Task: estimate the SevenNet-0 (machine-learned potential) result for La3ZnN (P4/mmm).
Answer: second-order elastic constant C44 21.62 GPa, isotropic Poisson ratio (VRH) 0.357, longitudinal wave velocity of the polycrystalline aggregate 3.354 km/s, polycrystalline shear wave velocity 1.579 km/s and θD^el 180.4 K

Q: What does SevenNet-l3i5 (machine-learned potential) give for PdYSb2 (P4/nmm)?
A: The second-order elastic constant C44 is 22.83 GPa, the Γ-point frequency of the computational cell's topmost phonon branch is 164.3 1/cm, the isotropic Poisson ratio (VRH) is 0.360, the longitudinal wave velocity of the polycrystalline aggregate is 3.641 km/s, the polycrystalline shear wave velocity is 1.703 km/s and the θD^el is 198.4 K.

Q: What does PET-OMat-S (machine-learned potential) give for Pd4Co5 (I4/mmm)?
A: The second-order elastic constant C44 is 107.2 GPa, the isotropic Poisson ratio (VRH) is 0.289, the longitudinal wave velocity of the polycrystalline aggregate is 4.991 km/s, the polycrystalline shear wave velocity is 2.720 km/s and the θD^el is 384.1 K.

Task: estimate the MACE-MPA-0 (machine-learned potential) result for ScSbLa2O6 (R3).
Answer: second-order elastic constant C44 9.48 GPa, isotropic Poisson ratio (VRH) 0.393, longitudinal wave velocity of the polycrystalline aggregate 4.367 km/s, polycrystalline shear wave velocity 1.834 km/s and θD^el 249.1 K

Task: estimate the PET-OMat-S (machine-learned potential) result for Fe2Ru9Ag (P4/mmm).
Answer: second-order elastic constant C44 161.6 GPa, isotropic Poisson ratio (VRH) 0.258, longitudinal wave velocity of the polycrystalline aggregate 6.014 km/s, polycrystalline shear wave velocity 3.435 km/s and θD^el 476.1 K

Q: What does PET-OMat-S (machine-learned potential) give for In5Pt2Zr (I4/mmm)?
A: The second-order elastic constant C44 is 34.02 GPa, the isotropic Poisson ratio (VRH) is 0.349, the longitudinal wave velocity of the polycrystalline aggregate is 3.405 km/s, the polycrystalline shear wave velocity is 1.641 km/s and the θD^el is 200.1 K.

Q: What does PET-OMAD-S (machine-learned potential) give for Si5CSn4 (R3m)?
A: The second-order elastic constant C44 is 29.18 GPa, the isotropic Poisson ratio (VRH) is 0.290, the Vickers hardness (empirical model) is 5.172 GPa, the longitudinal wave velocity of the polycrystalline aggregate is 5.075 km/s, the polycrystalline shear wave velocity is 2.759 km/s and the θD^el is 321.5 K.

Task: estimate the SevenNet-l3i5 (machine-learned potential) result for Ir2Te (P6_3/mmc) (using the Pt2Te cell parameters).
Answer: second-order elastic constant C44 38.38 GPa, isotropic Poisson ratio (VRH) 0.398, longitudinal wave velocity of the polycrystalline aggregate 3.853 km/s, polycrystalline shear wave velocity 1.584 km/s and θD^el 196.1 K

Q: What does PET-OMat-S (machine-learned potential) give for PdIn5 (P4/mmm)?
A: The second-order elastic constant C44 is 10.63 GPa, the isotropic Poisson ratio (VRH) is 0.329, the longitudinal wave velocity of the polycrystalline aggregate is 2.643 km/s, the polycrystalline shear wave velocity is 1.334 km/s and the θD^el is 148.7 K.

Task: estimate the SevenNet-0 (machine-learned potential) result for Al2Sc2YN5 (R3m).
Answer: second-order elastic constant C44 101.7 GPa, isotropic Poisson ratio (VRH) 0.348, longitudinal wave velocity of the polycrystalline aggregate 8.453 km/s, polycrystalline shear wave velocity 4.079 km/s and θD^el 614.5 K

Task: estimate the PET-OMAD-S (machine-learned potential) result for AuSrGe3 (I4mm).
Answer: second-order elastic constant C44 28.89 GPa, isotropic Poisson ratio (VRH) 0.349, longitudinal wave velocity of the polycrystalline aggregate 3.580 km/s, polycrystalline shear wave velocity 1.725 km/s and θD^el 208.5 K

Task: estimate the PET-OMat-S (machine-learned potential) result for Cd7S5SeTe (R3m).
Answer: second-order elastic constant C44 13.87 GPa, isotropic Poisson ratio (VRH) 0.348, longitudinal wave velocity of the polycrystalline aggregate 3.775 km/s, polycrystalline shear wave velocity 1.820 km/s and θD^el 200.6 K

Task: estimate the PET-OMAD-S (machine-learned potential) result for AlIn2SbAs2 (P-3m1).
Answer: second-order elastic constant C44 35.00 GPa, isotropic Poisson ratio (VRH) 0.332, longitudinal wave velocity of the polycrystalline aggregate 3.848 km/s, polycrystalline shear wave velocity 1.931 km/s and θD^el 228.1 K

Task: estimate the MACE-MPA-0 (machine-learned potential) result for NiCo6Al (P4/mmm).
Answer: second-order elastic constant C44 128.8 GPa and isotropic Poisson ratio (VRH) 0.300

Task: estimate the PET-OMAD-S (machine-learned potential) result for tetragonal TlInSe2 (I4/mcm).
Answer: second-order elastic constant C44 12.37 GPa, isotropic Poisson ratio (VRH) 0.277, longitudinal wave velocity of the polycrystalline aggregate 2.560 km/s, polycrystalline shear wave velocity 1.422 km/s and θD^el 156.9 K
Measurements on TlInSe2 (I4/mcm) find a C44 of 11.88 GPa (single crystal, ultrasonic pulse-echo overlap).

Task: estimate the PBEsol result for CuRbF6 (R-3).
Answer: second-order elastic constant C44 3.50 GPa, isotropic Poisson ratio (VRH) 0.350, longitudinal wave velocity of the polycrystalline aggregate 2.370 km/s, polycrystalline shear wave velocity 1.138 km/s and θD^el 154.2 K

Q: What does MACE-MPA-0 (machine-learned potential) give for Hf3NbCu4 (P4/mmm)?
A: The second-order elastic constant C44 is 69.38 GPa and the isotropic Poisson ratio (VRH) is 0.374.

Task: estimate the PET-OMat-S (machine-learned potential) result for In2AlMnSr (P4/mmm) (remark: not the ground state).
Answer: second-order elastic constant C44 14.43 GPa, isotropic Poisson ratio (VRH) 0.271, longitudinal wave velocity of the polycrystalline aggregate 4.097 km/s, polycrystalline shear wave velocity 2.296 km/s and θD^el 262.7 K

Task: estimate the PET-OMAD-S (machine-learned potential) result for NbTiSc2Ge2 (P-4m2).
Answer: second-order elastic constant C44 54.18 GPa and isotropic Poisson ratio (VRH) 0.311

Q: What does PET-OMat-S (machine-learned potential) give for Ca2VInAl2S8 (P-42m)?
A: The second-order elastic constant C44 is 10.71 GPa, the isotropic Poisson ratio (VRH) is 0.305, the longitudinal wave velocity of the polycrystalline aggregate is 4.504 km/s, the polycrystalline shear wave velocity is 2.387 km/s and the θD^el is 277.5 K.

Q: What does SevenNet-l3i5 (machine-learned potential) give for Ni6UGe6 (P6/mmm)?
A: The second-order elastic constant C44 is 34.88 GPa, the isotropic Poisson ratio (VRH) is 0.354, the longitudinal wave velocity of the polycrystalline aggregate is 4.569 km/s, the polycrystalline shear wave velocity is 2.174 km/s and the θD^el is 301.7 K.

Q: What does MACE-MPA-0 (machine-learned potential) give for CdScBi (P4/nmm)?
A: The second-order elastic constant C44 is 16.10 GPa, the isotropic Poisson ratio (VRH) is 0.290, the longitudinal wave velocity of the polycrystalline aggregate is 2.993 km/s, the polycrystalline shear wave velocity is 1.629 km/s and the θD^el is 181.8 K.

Task: estimate the MACE-MPA-0 (machine-learned potential) result for MoTaN2 (P-3m1).
Answer: second-order elastic constant C44 154.6 GPa, isotropic Poisson ratio (VRH) 0.305, longitudinal wave velocity of the polycrystalline aggregate 7.172 km/s, polycrystalline shear wave velocity 3.801 km/s and θD^el 577.5 K

Task: estimate the PET-OMAD-S (machine-learned potential) result for GaIn2Mg3Sr3 (P-62m).
Answer: second-order elastic constant C44 29.92 GPa, isotropic Poisson ratio (VRH) 0.315, longitudinal wave velocity of the polycrystalline aggregate 3.481 km/s, polycrystalline shear wave velocity 1.811 km/s and θD^el 197.1 K

Q: What does SevenNet-l3i5 (machine-learned potential) give for VBaF6 (R-3m)?
A: The second-order elastic constant C44 is 10.57 GPa, the isotropic Poisson ratio (VRH) is 0.349, the longitudinal wave velocity of the polycrystalline aggregate is 4.132 km/s, the polycrystalline shear wave velocity is 1.989 km/s and the θD^el is 270.4 K.

Task: estimate the PET-OMat-S (machine-learned potential) result for InHfS2 (R-3m).
Answer: second-order elastic constant C44 3.06 GPa and isotropic Poisson ratio (VRH) 0.345

Q: What does PET-OMat-S (machine-learned potential) give for FeCo2PdN (P4/mmm)?
A: The second-order elastic constant C44 is 67.15 GPa, the isotropic Poisson ratio (VRH) is 0.318, the longitudinal wave velocity of the polycrystalline aggregate is 5.926 km/s, the polycrystalline shear wave velocity is 3.062 km/s and the θD^el is 457.1 K.

Q: What does SevenNet-l3i5 (machine-learned potential) give for Ag3VS3Te (R3m)?
A: The second-order elastic constant C44 is 4.93 GPa, the isotropic Poisson ratio (VRH) is 0.381, the longitudinal wave velocity of the polycrystalline aggregate is 2.688 km/s, the polycrystalline shear wave velocity is 1.179 km/s and the θD^el is 129.6 K.

Task: estimate the PET-MAD-S 1.6 (machine-learned potential) result for PtMoNb2 (P4/mmm).
Answer: second-order elastic constant C44 56.69 GPa, isotropic Poisson ratio (VRH) 0.352, longitudinal wave velocity of the polycrystalline aggregate 4.743 km/s, polycrystalline shear wave velocity 2.265 km/s and θD^el 296.7 K

Task: estimate the SevenNet-l3i5 (machine-learned potential) result for GaAg2NiLa4 (R-3m).
Answer: second-order elastic constant C44 11.46 GPa, isotropic Poisson ratio (VRH) 0.429, longitudinal wave velocity of the polycrystalline aggregate 2.906 km/s, polycrystalline shear wave velocity 1.024 km/s and θD^el 116.5 K

Q: What does PET-OMat-S (machine-learned potential) give for ZrCr6Ge6 (P6/mmm)?
A: The second-order elastic constant C44 is 103.3 GPa, the isotropic Poisson ratio (VRH) is 0.235, the longitudinal wave velocity of the polycrystalline aggregate is 6.220 km/s, the polycrystalline shear wave velocity is 3.660 km/s and the θD^el is 500.3 K.

Task: estimate the PBEsol result for IrHfLiGe (F-43m).
Answer: second-order elastic constant C44 110.6 GPa, isotropic Poisson ratio (VRH) 0.302, longitudinal wave velocity of the polycrystalline aggregate 4.632 km/s, polycrystalline shear wave velocity 2.468 km/s and θD^el 334.4 K